First-principles data

aluminum nitride in P-6m2 by r2SCAN+rVV10 → ρ 2.889 g/cm3, average nearest-neighbor distance ⟨dNN⟩ 1.806 angstrom, mean nearest-neighbour (NN) distance of aluminum for a coordination number of 3 1.806 angstrom [measured: AlN (wurtzite, P63mc): density 3.26 g/cm³ (300 K)]
Ba1 Cs4 Na7 in P-3m1 by LDA → ρ 2.260 g/cm3, average nearest-neighbor distance ⟨dNN⟩ 3.917 angstrom, lattice constant a 7.646 angstrom, unit-cell parameter c 12.04 angstrom, mean nearest-neighbour (NN) distance of barium for a coordination number of 6 3.852 angstrom, mean nearest-neighbour (NN) distance of sodium for a coordination number of 6 3.785 angstrom
Au2AgPd5In2 in Pm by PBEsol → ρ 12.75 g/cm3, average nearest-neighbor distance ⟨dNN⟩ 2.740 angstrom, lattice constant a 5.089 angstrom, b-axis length 2.970 angstrom, unit-cell parameter c 11.01 angstrom, conventional unit cell angle β 98.50 deg
ordered Mg0.25Zn0.75SiN2 in P1 by PBE → ρ 4.341 g/cm3, average nearest-neighbor distance ⟨dNN⟩ 1.830 angstrom, lattice constant a 5.064 angstrom, b-axis length 5.288 angstrom, unit-cell parameter c 6.354 angstrom, mean nearest-neighbour (NN) distance of zinc for a coordination number of 4 2.072 angstrom
SiGeN2O in Cc by PBE → ρ 3.647 g/cm3, average nearest-neighbor distance ⟨dNN⟩ 1.708 angstrom, lattice constant a 9.212 angstrom, b-axis length 5.687 angstrom, unit-cell parameter c 5.032 angstrom, conventional unit cell angle β 90.72 deg
AuP2I in Pmma by PBE → ρ 6.173 g/cm3, average nearest-neighbor distance ⟨dNN⟩ 2.484 angstrom, lattice constant a 12.89 angstrom, b-axis length 3.677 angstrom, unit-cell parameter c 4.378 angstrom, mean nearest-neighbour (NN) distance of phosphorus for a coordination number of 3 2.343 angstrom
tribarium silicate in I4/mcm by PBEsol → ρ 5.907 g/cm3, average nearest-neighbor distance ⟨dNN⟩ 2.110 angstrom, lattice constant a 7.218 angstrom, unit-cell parameter c 11.22 angstrom, mean nearest-neighbour (NN) distance of silicon for a coordination number of 4 1.650 angstrom [measured: a = 7.302, c = 11.218 Å (diffraction)]
ordered Sn0.125Si0.875 in P-43m by PBE → ρ 2.956 g/cm3, average nearest-neighbor distance ⟨dNN⟩ 2.415 angstrom, lattice constant a 5.616 angstrom, mean nearest-neighbour (NN) distance of silicon for a coordination number of 4 2.418 angstrom, mean nearest-neighbour (NN) distance of tin for a coordination number of 4 2.547 angstrom